Task: estimate the r2SCAN+U with the gap of HSE06, with independent particles result for AgCuO2 (R-3m).
Answer: imaginary refractive index k of the film at 365 nm 2.20 and film n at 365 nm 2.50

Q: What does r2SCAN+DMFT at 600 K with a fixed double counting give for tetragonal Cu3Fe3Zn2 (P4/mmm) (double counting: fixed, bands: r2scan, kelvin: 600)?
A: The resistivity change with the assumed scattering rate scaled by 0.1 is 15 %, the DMFT-calculated S²/ρ in the PM phase at 600 K is 0.7 μW/(cm K²) and the electron thermal conductivity at 600 K from dynamical mean-field theory is 19.6 W/m-K.

Q: What does PBEsol, with HSE06's band energies give for TlLaS2 (R-3m) (carriers: holes)?
A: The acoustic-phonon contribution to the hole resistivity, to the nearest 5% is 0.00 % and the HSE06 valence-band density-of-states mass is 0.40 m_0.

Task: estimate the HSE06 result for GdAuO3 (Pbcm).
Answer: calculated Eg (direct) 3.67 eV and calculated band-gap energy (incl. SOC) 3.63 eV

Q: What does a photodiode's simulation (drift-diffusion, with HSE06's gap and AMSET on r2SCAN's bands) give for HgGaAsCl2 (Fddd) (wavelength: 355, thickness: 2000, diameter: 80, bias: 5, gap: HSE06, bands: semilocal)?
A: The photodetector bandwidth is 3.52 GHz, the QE at 355 nm is 100 %, the bandwidth-efficiency product is 3.52 GHz and the saturation photocurrent density is 239.8 A/cm².

Q: What does r2SCAN give for monoclinic yttrium oxyfluoride (P2/c)?
A: The D_calc is 5.10 g cm⁻³, the energy relative to competing phases is 33 meV atom⁻¹ and the crystal binding energy relative to isolated atoms is 6.77 eV per atom.
In experiments on YOF (phase not stated), the density is 5.18 g/cm³.

Q: What does r2SCAN give for a monoclinic BrCl5Rb2(100) slab (P21/m)?
A: The E_surf is 0.12 J m-2.

Q: What does an independent-particle absorption spectrum (r2SCAN, shifted to HSE06's gap) give for orthorhombic S12TaTcW4 (Pmmn)?
A: The calculated absorption onset relative to the band gap is 0.83 eV, the optical anisotropy Δn (589 nm) is 1.257 and the real part of the complex refractive index at 589 nm is 4.10.

Q: What does r2SCAN give for hexagonal trinickel silicide (P63/mmc)?
A: The volume per atom is 10.4 Å^3/atom.

Task: estimate the r2SCAN+rVV10 result for a tetragonal Ba3O5S2Sn2(210) slab (P4/mmm).
Answer: E_surf 1.10 J m-2

Task: estimate the r2SCAN result for rhombohedral GaO3Sc (R3c).
Answer: magnetic moment 0.00 Bohr magnetons per atom

Q: What does Boltzmann equation in the hybrid HSE06, with Rb's mass set to 144 give for monoclinic AsCa2Mo2O12Rb3 (C2/c) (temperature: 300, mass of: Rb, mass: 144.0)?
A: The orientationally averaged κph at T = 300 K from the BTE with HSE06 force constants and an artificial mass for one element is 0.73 W/m-K, the largest eigenvalue of the κl tensor at 300 K (Peierls–Boltzmann equation, HSE06, mass of one species rescaled) is 0.90 W/m-K, the lowest directional κL at 300 K from the HSE06 phonon Boltzmann transport equation with one element's mass modified is 0.58 W/m-K, the ratio of maximum to minimum directional lattice thermal conductivity at 300 K from the Boltzmann transport equation with HSE06 and a modified atomic mass for one element is 1.56, the HSE06-BTE mean phonon thermal conductivity κph at 300 K with no isotope disorder and the mass of one element substituted is 0.73 W/m-K and the HSE06-BTE average phonon linewidth normalized by frequency at 300 K with mass substitution on one element is 4.92 %.

Task: estimate the r2SCAN+U result for wolframite-type ferric vanadate (P2/c).
Answer: ΔEf -2.04 eV per atom
Experimentally, FeVO4 (P-1) has a formation enthalpy of -277.72 kcal/mol (298 K).

Task: estimate the r2SCAN+rVV10 result for a monoclinic As3PSn2Zn2(30-1) slab (C2).
Answer: E_surf 0.87 J m-2

Task: estimate the Boltzmann equation in r2SCAN result for trigonal O6SbScTi (P312) (temperature: 300).
Answer: lattice thermal conductivity (κxx + κyy + κzz)/3 at 300 K (r2SCAN, BTE) 7.41 W/m-K, smallest principal value of the lattice thermal conductivity tensor at 300 K calculated with the r²SCAN functional 6.60 W/m-K, κph anisotropy ratio (max/min, 300 K, r2SCAN-BTE) 1.17, ⟨Γ/ω⟩ (phonon BTE, r2SCAN, 300 K) 2.09 % and relative coherence contribution to the lattice thermal conductivity at 300 K (BTE, r2SCAN) 4.34 %

Task: estimate the Eliashberg theory (on r2SCAN's linear response, with PBEsol's spin-orbit correction) result for rhombohedral Hf3Li2N4 (R-3m) (spin-orbit: if heavy).
Answer: ξ0 (clean limit, r2SCAN + any SOC correction) 23 nm, relative width of the superconducting gap distribution on the Fermi surface in r2SCAN, with any spin-orbit coupling correction 49 % and r2SCAN λ⟨ω²⟩ with spin-orbit correction where applied 1233 meV²

Task: estimate the r2SCAN result for the (10-2) surface of NiPt3Si4 (P21/m) (no spin).
Answer: E_surf 1.52 J m-2

Task: estimate the r2SCAN result for monoclinic S33Tm26 (Cm) (wavelength: 633, thickness: 10).
Answer: colour coordinate a* 30, b* -9, C* (CIE L*C*h) 32, solar absorptance αs (flat surface) 56 %, light transmittance τv of a layer of thickness 10 nm under daylight illumination 90 % and width of the hyperbolic energy window 0.14 eV

Q: What does r2SCAN give for monoclinic P6Pt4Sr (C2/c)?
A: The G is 79 GPa and the Young's modulus is 202 GPa.

Task: estimate the r2SCAN result for trigonal DyGa2LuZn2 (P3m1).
Answer: D_calc 8.75 g cm⁻³, energy relative to competing phases -1 meV atom⁻¹ and electronic density of states at the Fermi level N(EF) 0.12 per eV per atom

Task: estimate the r2SCAN result for tetragonal InO2Sn (I4/mmm).
Answer: calculated Eg (direct) 1.75 eV

Task: estimate the Boltzmann equation in r2SCAN+rVV10 result for tetragonal Ga2SnTe (I-42d) (temperature: 300).
Answer: lattice thermal conductivity (κxx + κyy + κzz)/3 at 300 K (r2SCAN, BTE) 9.01 W/m-K, lattice contribution to the thermal conductivity along the least conducting axis at 300 K, calculated by solving the BTE with the r²SCAN functional 8.28 W/m-K, κph anisotropy ratio (max/min, 300 K, r2SCAN-BTE) 1.13, ⟨Γ/ω⟩ (phonon BTE, r2SCAN, 300 K) 1.20 % and relative coherence contribution to the lattice thermal conductivity at 300 K (BTE, r2SCAN) 1.00 %

Q: What does MPB, on r2SCAN with the gap of HSE06 give for monoclinic Hf3O12Pb4Ti (Pm)?
A: The minimum center-to-center spacing of two waveguides at a wavelength of 532 nm is 657 nm.

Q: What does r2SCAN give for tetragonal Hf4NiSi (P4/mcc) (remark: the magnetic order is undecided)?
A: The magnetic moment is 0.07 Bohr magnetons per atom.

Q: What does r2SCAN give for hexagonal MoOs4Re3 (P-6m2)?
A: The G is 225 GPa and the Young's modulus is 566 GPa.

Task: estimate the r2SCAN result for monoclinic BaBiCdMgSb (P2/m).
Answer: compression modulus 38 GPa

Q: What does r2SCAN give for cubic Cr2CuTe4 (Fd-3m)?
A: The ΔEf is -0.41 eV per atom.

Task: estimate the r2SCAN result for orthorhombic Co2Fe14Ge5Ir5S8Sb16Sr8Ta19Zr2 (Imm2).
Answer: magnetic moment 0.00 Bohr magnetons per atom

Task: estimate the r2SCAN result for orthorhombic HoLiMgN4W (Pna21).
Answer: max. k_t² 40.0 %, largest d33 over all crystal orientations 136.1 pC/N, maximum longitudinal piezoelectric stress coefficient 2.49 C/m², maximum e31,f 3.36 C/m², piezoelectric voltage coefficient g33 along the direction of its maximum 283.0 mV m/N and maximum energy harvesting figure of merit e31,f²/ε 52.3 GPa

Task: estimate the fully quasi-harmonic phonons in HSE06 (with r2SCAN's k-mesh correction) result for cubic LaPd3Se4 (Pm-3n).
Answer: average linear thermal expansion coefficient at 300 K (HSE06, full QHA) 8.7 ×10⁻⁶ K⁻¹

Task: estimate the r2SCAN result for monoclinic C4Sc4Ti (C2/m).
Answer: volume per atom 13.8 Å^3/atom

Task: estimate the r2SCAN+rVV10 result for tetragonal STO (I4/mcm).
Answer: volume per atom 11.8 Å^3/atom
Experiment gives it a volume of 11.84 Å³/atom (diffraction).